Crystal, Space group, System, Functional, Remark, Result, experiment
CeRu4P12, Im-3, -, vdW-DF3-opt2, -, volume 15.4 Å³/atom, -
Sc5Ge3, P6_3/mcm, -, HSEsol, -, lattice constant a 7.868 Å; lattice constant c 5.837 Å, "a = 7.94, c = 5.88 Å (hexagonal)"
AlCaSiN3, Cc, on the r2SCAN structure, evGW0, -, calculated least direct gap 5.94 eV, "AlCaSiN3 (orthorhombic, Cmc21): band gap = 4.91 eV"
rhombohedral Bi, R-3m, -, MS2, -, volume 34.0 Å³/atom, "volume = 35.07 Å³/atom (78 K, diffraction)"
Heusler SnVNi2, Fm-3m, -, AM05, -, energy of formation -0.16 eV/atom, -
bcc Cr, -, -, HSEsol, -, volume 13.6 Å³/atom, volume = 11.99 Å³/atom (diffraction)
CsGeI3, R3m, -, HSEsol, -, lattice constant a 8.279 Å; lattice constant c 10.496 Å, "a = 8.358, c = 10.61 Å (293 K, diffraction)"
perovskite MnNaF3, -, -, revPBE, -, lattice constant a 5.902 Å; lattice constant b 8.254 Å; lattice constant c 5.705 Å, "a = 5.747, b = 8.004, c = 5.548 Å (diffraction, on the paper's own axes)"
GdB6, Pm-3m, -, vdW-DF3-opt2, in its own antiferromagnetic order, net moment 0.00 μB/atom, -
chalcopyrite AgFeSe2, I-42d, -, HSE06, -, volume 24.6 Å³/atom, -
InZr2C MAX phase, -, -, LDA, -, isotropic shear modulus 91.0 GPa; isotropic Young's modulus 223 GPa; isotropic Poisson's ratio 0.228; elastic constant C11 277 GPa; elastic constant C12 73.3 GPa; elastic constant C13 72.1 GPa, -
V6O13, C2/m, -, optB86b-vdW, -, energy of formation -2.51 eV/atom, formation enthalpy = -2.4223 eV/atom (298 K)